First-principles data

A sheet of NiBr2 was studied in PBEsol+U, where its largest spin moment on one atom equals 1.592 μB.

CoNiGeSi (No. 31) (lattice fixed to that of PdNiGeSi) was studied in revTPSS, where its density of states within about 0.2 eV of the Fermi level equals 0.403 states/eV per atom.

Within PET-OMat-S (machine-learned potential), Na4Co4PAs3 (No. 25) is found to have a shear modulus (Hill average) of 25.73 GPa and a Young's modulus (Hill average) of 63.70 GPa.

Within PET-OMat-S (machine-learned potential), InPO4 (No. 62) is found to have a volume of 13 Å³/atom. In experiments on InPO4 (Cmcm), the volume is 11.75 Å³/atom (diffraction).

Within SevenNet-l3i5 (machine-learned potential), wurtzite CdSe is found to have a volume of 30 Å³/atom. As measured, CdSe (P63mc) has a volume of 28.05 Å³/atom (diffraction).

Within PBE, HfZrGe2O8 (No. 82) (under biaxial strain of -2% in the (001) plane) is found to have a strain normal to the (001) plane of 1.843 %.

W3MoS2Se6 (No. 156) (uniaxial [1-100] strain of -3%, laterally clamped) was studied in PBE+D3(BJ), where its energy relative to the unstrained cell equals 12.35 meV/atom and its uniaxial stress, positive in tension equals -6.974 GPa.

Within r2SCAN, NbWS2Se2 (P-6m2) (+3% biaxial strain in the (0001) plane, other dimensions held) is found to have a density of states within about 0.2 eV of the Fermi level of 0.434 states/eV per atom.